DFT results

Formula; Symmetry; System; measured; Method; Remark; Average volume per atom [Å^3/atom]
MnO; I-4m2, no. 119; -0.75% isotropic strain within the (001) plane; unstrained MnO (Fm-3m): volume 10.97 Å³/atom (diffraction); SevenNet-0 (machine-learned potential); doubtful: it relaxed to a cell whose proportions differ from the given one's by over 8%; 14.1